We ran r2SCAN+rVV10 on I8 In6 Sn1 in R3̄ and found that its volume per atom is 40.6 A^3/atom.

When Ca2 Pd2 Si1 in Fdd2 is calculated with r2SCAN, the volume per atom is 21.0 A^3/atom.

We ran r2SCAN on CePaS3 in Pnma and found that its volume per atom is 23.4 A^3/atom.

We ran r2SCAN on Mg1 Pd2 Zn2 Zr2 in C2/m and found that its volume per atom is 17.4 A^3/atom.

We ran r2SCAN on Al3 Eu1 Ga1 in I4mm and found that its volume per atom is 20.4 A^3/atom.

We ran r2SCAN on Mn3 P2 Zr1 in C2/m and found that its volume per atom is 13.6 A^3/atom.

We ran r2SCAN+rVV10 on Br12 La7 P1 in R3̄ and found that its volume per atom is 34.3 A^3/atom.

When La15 Ni8 O32 in Cm is calculated with r2SCAN+U, the volume per atom is 13.5 A^3/atom.

When Ba2ZnFe2F14 in Pc is calculated with r2SCAN+U, the volume per atom is 13.7 A^3/atom.

We ran r2SCAN+rVV10 on Ag2 P1 Se4 Te1 in P1 and found that its volume per atom is 24.8 A^3/atom.

When Br1 H2 Np1 in R3̄m is calculated with r2SCAN+rVV10, the volume per atom is 16.9 A^3/atom.

When Ga2 Pd3 Y1 in P6/mmm is calculated with r2SCAN, the volume per atom is 17.5 A^3/atom.

When Ni1 Pd3 in Cmcm is calculated with r2SCAN, the volume per atom is 14.1 A^3/atom.

In experiments on VP3O9 (Cc), the volume is 12.14 Å³/atom (diffraction). We ran r2SCAN+U on vanadium(III) metaphosphate in P2₁2₁2₁ and found that its volume per atom is 12.3 A^3/atom.

Experiment gives K2CoCl4 (P21/c) a volume of 28.35 Å³/atom (diffraction). When potassium tetrachlorocobaltate in P2₁/m is calculated with r2SCAN+U+rVV10, the volume per atom is 27.6 A^3/atom.

We ran r2SCAN on Fe1 Ge4 La2 Ni1 in Amm2 and found that its volume per atom is 19.8 A^3/atom.

When Ga2 Mg2 Sr1 Zn2 in R3̄m is calculated with r2SCAN, the volume per atom is 21.2 A^3/atom.

We ran r2SCAN+rVV10 on LiNb2Se4 in P-3m1 and found that its volume per atom is 19.7 A^3/atom.

We ran r2SCAN on As4 Hf2 Ni3 Pd1 Ti1 in Pm and found that its volume per atom is 15.9 A^3/atom.

When Al4 Pt1 Ru3 in R3̄m is calculated with r2SCAN, the volume per atom is 13.4 A^3/atom.

When Sc5Co2Pd in I4/mcm is calculated with r2SCAN, the volume per atom is 18.8 A^3/atom.

We ran r2SCAN on Ag5 Al1 Sc6 in Cmmm and found that its volume per atom is 19.9 A^3/atom.

We ran r2SCAN+U on Na1 O25 P2 W7 in P1 and found that its volume per atom is 13.5 A^3/atom.

In the lab, C6H10N8O5 (P-1) shows a volume of 8.95 Å³/atom (150 K, diffraction). We ran r2SCAN+rVV10 on C₆H₁₀N₈O₅ in P1̄ and found that its volume per atom is 8.6 A^3/atom.